ZnP2 (Pna2_1)
functional: PBEsol+D3(BJ)
volume per atom: 18.7 Å^3/atom
lab value: ZnP2 (P41212): volume 19.99 Å³/atom (diffraction)

Sn2SbSe4 (Fdd2)
functional: DFT-r2SCAN
volume per atom: 28.6 Å^3/atom

Sr2Zn3Al (P-6m2)
functional: PET-MAD-S 1.6 (machine-learned potential)
volume per atom: 25.5 Å^3/atom

Sc5As4Se (I4/m)
functional: r2SCAN+D3(BJ)-ATM
volume per atom: 20.2 Å^3/atom

MgCd3ZnS3Se2 (Cm)
functional: DFT-HSE06
volume per atom: 25.1 Å^3/atom

K4CuP2 (R-3m)
functional: DFT-PBEsol
volume per atom: 32.3 Å^3/atom

NbPd2 (I4/mmm)
functional: r2SCAN+D3(BJ)
volume per atom: 15.7 Å^3/atom

Mn5Fe (P1)
functional: SevenNet-l3i5 (machine-learned potential)
volume per atom: 10.6 Å^3/atom

Sb2SSe2 (Cm)
functional: vdW-DF-cx
volume per atom: 25.6 Å^3/atom

TiPt6Zn (P4/mmm)
functional: DFT-r2SCAN
volume per atom: 14.9 Å^3/atom

Co3Ga2Sn2 (C2/m)
functional: DFT-PBEsol
remark: doubtful: it relaxed to a cell whose proportions differ from the given one's by over 8%
volume per atom: 14.7 Å^3/atom

BaAg2SnTeS2Se (P1)
functional: DFT-PBEsol
volume per atom: 26.9 Å^3/atom

LiSr2RuO6 (I4/m)
functional: SevenNet-l3i5 (machine-learned potential)
volume per atom: 12.3 Å^3/atom

NbCo2 (Cmcm)
functional: DFT-PBEsol
volume per atom: 12.3 Å^3/atom
lab value: NbCo2 (Fd-3m): volume 12.95 Å³/atom (diffraction)

BaTiV2O8 (P-3m1)
functional: SevenNet-0 (machine-learned potential)
volume per atom: 16.4 Å^3/atom

Mg4ZrAg5 (P4/mmm)
functional: PET-OMat-S (machine-learned potential)
volume per atom: 18.9 Å^3/atom